Experimentally, unstrained TeO2 (P212121) has a volume of 15.23 Å³/atom (diffraction). DFT (PBEsol) predicts that γ-TeO2 [P212121] (-2% uniaxial strain along [001]) has an average volume per atom of 14.8 A^3/atom.

DFT (PBEsol) predicts that Nb3Ru4Sn [R-3m] has an average volume per atom of 15.6 A^3/atom.

PET-OMat-S (machine-learned potential) gives hexagonal Sc<sub>3</sub>Zr<sub>3</sub>MnSb<sub>2</sub> [No. 189] an average volume per atom of 22.0 A^3/atom.

PET-OMAD-S (machine-learned potential) gives rhombohedral Sn<sub>2</sub>SiGe<sub>2</sub> [No. 160] an average volume per atom of 26.6 A^3/atom.